DFT (r2SCAN) predicts that ordered TiMg0.5Zn0.5Ga (space group #164) (superlattice, 2/2 stacking) has a density of states within about 0.4 eV of the Fermi level of 0.513 states/eV per atom, a shear modulus (Hill average) of 73.37 GPa, a Young's modulus (Hill average) of 178.6 GPa, a Poisson's ratio (Hill average) of 0.217, a longitudinal speed of sound in a polycrystal of 6.009 km/s and a transverse speed of sound in a polycrystal of 3.612 km/s. DFT (PBEsol) predicts that TiNbPd4Al2 (space group #164) (superlattice, 2/2 stacking) has a computed band gap of 0.00 eV. DFT (r2SCAN) gives Ir3NiAu (space group P2/m) (1 + 1 superlattice) a density of 19.33 g/cm³, a mean distance to the nearest neighbour of 2.695 Å, a lattice constant a of 4.699 Å, a lattice constant b of 2.740 Å, a lattice constant c of 11.21 Å and a β of the conventional cell of 97.66 °. PET-OMat-S (machine-learned potential) gives YCoFeGe2 (space group #119) a formation energy of -0.55 eV per atom. DFT (r2SCAN) gives Ta2MoFe (space group P4/mmm) a density of states within about 0.4 eV of the Fermi level of 0.687 states/eV per atom, a spin polarisation near the Fermi level of 11.13 %, a largest spin moment on one atom of 1.818 μB and an orbital moment of the most magnetic element of 0.075 μB. DFT (LDA) predicts that ordered PbSn2S2Te0.5Se0.5 (space group #8) (superlattice, 1/1 stacking) (remark: doubtful: it includes the strain energy of another functional's geometry) has a formation energy of -0.41 eV per atom. DFT (PBEsol) predicts that LiSmTe2 (space group #166) has a formation energy of -1.19 eV per atom. DFT (r2SCAN) predicts that Ba3STe2 (space group #164) has a computed band gap of 1.95 eV. hybrid DFT (HSE06) predicts that YSiGe (space group #191) (superlattice, 1/1 stacking) has a volume of 20.4 Å³ per atom. hybrid DFT (HSE06) predicts that Ni2Zn2Ge (space group #164) has a volume of 13.6 Å³ per atom. SevenNet-0 (machine-learned potential) gives Ti2Cu3 (space group P4/nmm) a volume of 13.8 Å³ per atom. As measured, it has a volume of 13.67 Å³/atom (diffraction). PET-OMAD-S (machine-learned potential) predicts that KAlSb (space group #12) has a formation energy of -0.30 eV per atom. HSE12 predicts that Fe3Co (space group #59) has a density of states within about 0.4 eV of the Fermi level of 0.322 states/eV per atom, a spin polarisation near the Fermi level of -42.00 % and a largest spin moment on one atom of 2.989 μB. SevenNet-0 (machine-learned potential) gives Ti2CoRhCu2 (space group #38) (superlattice, 1/1 stacking) (remark: doubtful: it relaxed to a cell whose proportions differ from the given one's by over 8%) a formation energy of -0.41 eV per atom. MACE-MPA-0 (machine-learned potential) gives germanium disulfide (space group #122) a bulk modulus of 22 GPa. As measured, GeS2 (amorphous) has a bulk modulus of 13.5 GPa. DFT (PBEsol) predicts that In2AsP (space group P4/nmm) (2 + 2 superlattice) has a density of states within about 0.4 eV of the Fermi level of 0.497 states/eV per atom. BLYP gives WAl5 (space group #182) a volume of 16.0 Å³ per atom. WC gives CuCNS (space group #186) (remark: doubtful: it includes the strain energy of another functional's geometry) a formation energy of 0.18 eV per atom. MS-PBEl gives LaAsTe (space group Pnma) a volume of 28.9 Å³ per atom. Measurements on it find a volume of 28.05 Å³/atom (153 K, diffraction). DFT (r2SCAN) gives ordered CsPbAs0.5P0.5 (space group #160) (superlattice, 2/2 stacking) a formation energy of -0.43 eV per atom. MACE-MPA-0 (machine-learned potential) gives ZnAsP (space group #160) a volume of 19.1 Å³ per atom. DFT (r2SCAN) predicts that WC-type zirconium monotelluride has a lattice constant a of 3.807 Å, a lattice constant c of 3.869 Å, a density of 7.485 g/cm³, a mean distance to the nearest neighbour of 2.928 Å and a mean distance from Zr to its 6 nearest neighbours of 2.928 Å. Measurements on ZrTe (P-6m2) find a = 3.76, c = 3.86 Å (diffraction). DFT (r2SCAN) gives MnFeB (space group P4/mbm) (1 + 1 superlattice) a density of states within about 0.4 eV of the Fermi level of 0.751 states/eV per atom, a spin polarisation near the Fermi level of 14.31 % and a largest spin moment on one atom of 2.219 μB. DFT (PBEsol) gives MnOF2 (space group #123) a formation energy of -1.94 eV per atom.